Calculations on MgGa2O4 (R3m) with evGW0 from r2SCAN yield a minimum direct band gap (evGW0) of 5.54 eV.

Calculations on beta-zirconium nitride chloride with evGW0 from PBE yield a minimum direct band gap (evGW0) of 3.39 eV. When ZrNCl (R-3m) is measured, the smallest direct gap is 3.4 eV (at an unstated temperature, by optical absorption).

With evGW0 from r2SCAN, we obtain for Ba(BrO3)Br (R3m, rhombohedral) a minimum direct band gap (evGW0) of 6.80 eV.

Calculations on TaOF3 (Cmcm) with evGW0 from r2SCAN yield a minimum direct band gap (evGW0) of 6.30 eV.

Calculations on NaCl-type barium sulfide with evGW0 from PBE yield a minimum direct band gap (evGW0) of 4.12 eV. In experiments on it, the smallest direct gap is 3.94 eV (NaCl type, single crystal, 2 K, direct gap at X point).